Simulation summary

1. CuScS2 (P3m1), (01-12) surface: HSE06, with the vacuum from r²SCAN+rVV10 ionisation energy by HSE06 5.53 eV, electron affinity by HSE06 at the most stable face 3.67 eV
2. orthorhombic GeS (Pnma), (011) surface: HSE06, with the vacuum from r²SCAN+rVV10 ionisation energy by HSE06 5.61 eV, electron affinity by HSE06 4.00 eV [experiment: GeS (Pnma): electron affinity = 4.11 eV (photoemission ionisation energy minus band gap); GeS (orthorhombic (GeS-type, Pnma)): ionisation energy = 5.7 eV (photoemission)]
3. ThZnPN (R-3m), (0001) surface: HSE06, with the vacuum from r²SCAN ionisation energy by HSE06 5.01 eV, electron affinity by HSE06 3.20 eV
4. rhombohedral ordered In0.5Al0.5F3 (#148), (01-12) slab, against: InP: HSE06, with the vacuum from r²SCAN+rVV10 ionisation energy by HSE06 12.41 eV, electron affinity by HSE06 4.66 eV